First-principles data

crystal	space group	system	measured	functional	remark	result
In4Ge2TeS	I-4	-	-	r2SCAN	-	volume 30.2 Å³ per atom
Na2SiTeO6	R3	-	-	SevenNet-0 (machine-learned potential)	-	lowest optical phonon at the zone centre (negative if imaginary) 170.9 cm⁻¹
MgYAuAg	F-43m	-	-	HSE06	-	calculated band gap 0.00 eV
ZrHfGe2O8	Cm	at 10 GPa	-	r2SCANh+SOC	-	calculated smallest direct gap 5.721 eV
AlPS4	I-4	-	-	PBEsol	-	static dielectric constant 8.0
A15 SnMo3	Pm-3n	-1% biaxial strain in the (001) plane	-	HISS	-	density of states within about 0.2 eV of the Fermi level 0.455 states/eV per atom; energy relative to the unstrained cell 5.612 meV/atom; mean in-plane stress, positive in tension -5.655 GPa
NiCuLa3	Cmcm	-	-	HSE06	-	density of states within about 0.4 eV of the Fermi level 0.860 states/eV per atom; highest zone-centre vibration of the computed cell 119.9 cm⁻¹
BaZn2As2	P4/mmm	-	BaZn2As2 (Pnma): volume = 23.19 Å³/atom (diffraction)	rSCAN	-	volume 22.6 Å³ per atom
B2 RuAl	Pm-3m	-	volume = 13.39 Å³/atom (diffraction)	vdW-DF3-opt2	-	volume 13.4 Å³ per atom
GeSbSe3	R-3	-	-	r2SCAN+D3(BJ)	-	bulk modulus 29 GPa
HgNb3	Pm-3n	-	-	HISS	-	volume 18.1 Å³ per atom
La4Zn	I4/mmm	-	-	BLYP	-	density of states within about 0.4 eV of the Fermi level 1.475 states/eV per atom
ZnLiRbO2	C2/m	-	-	PBEsol	-	volume 13.5 Å³ per atom
RhTi	P2/m	-	RhTi (phase not stated): formation enthalpy = -143 kJ/mol (calorimetry at 1400 K, high-temperature mixing calorimetry)	optB88-vdW	doubtful: it includes the strain energy of another functional's geometry	formation energy -0.77 eV per atom
Rh4Cr	I4/m	-	-	PBEsol	without LO-TO splitting	highest zone-center phonon 234 cm⁻¹
Ga3N2P	I-4m2	-	-	vdW-DF-cx	-	volume 14.0 Å³ per atom
MnP-type NiSi	Pnma	-	-	LDA	-	density of states within about 0.2 eV of the Fermi level 0.272 states/eV per atom
Mg4IrPtAl2	P-6m2	-	-	vdW-DF-cx	doubtful: it includes the strain energy of another functional's geometry	formation energy -0.56 eV per atom
AgKGeCl6	F-43m	-	-	LDA+SOC	-	volume 21.8 Å³ per atom
SnHf2Sb3	P-4m2	+2.25% biaxial strain in the (100) plane, other dimensions held	-	TPSS	-	density of states within about 0.2 eV of the Fermi level 0.407 states/eV per atom
LiSbTe2	P4mm	-	-	HSE06	doubtful: the gap is so narrow that the bands may be crossed or inverted	calculated smallest direct gap 0.145 eV
SnGeSeTe	R3m	-	-	r2SCAN	without LO-TO splitting	highest zone-center phonon 178 cm⁻¹
nine-layer rhombohedral RuBaO3	-	-	volume = 13.78 Å³/atom (diffraction)	r2SCAN+SOC	-	volume 13.7 Å³ per atom
Ca4P2HI	R-3m	-	-	LDA	-	electron effective mass 0.59 electron masses
Na2YBiTe4	P2/m	-	-	mTASK	doubtful	electron effective mass 0.30 electron masses
LaAt3	Cmcm	-	-	rVV10	-	formation energy -1.51 eV per atom
Nb	-	-0.75% uniaxial strain along [001]	unstrained Nb (Im-3m): volume = 18.07 Å³/atom (diffraction)	PBEsol	-	volume 17.4 Å³ per atom
ScK2Cl5	P4/mmm	-	-	r2SCAN+D3(BJ)-ATM+SOC	doubtful	electron effective mass 2.56 electron masses
SnCs2ClBr5	I4mm	on the lattice of Cs2GeClBr5	-	DD-r2SCANH	-	calculated band gap 4.18 eV
In5NP2As2	R3m	at 3 GPa	-	GFN1-xTB (tight binding)	-	volume 23.8 Å³ per atom
KInS	Pnma	-	-	SCAN+rVV10	doubtful: it includes the strain energy of another functional's geometry	formation energy -0.74 eV per atom
BaLiSeH	P4/nmm	-	-	MACE-MPA-0 (machine-learned potential)	-	formation energy -1.07 eV per atom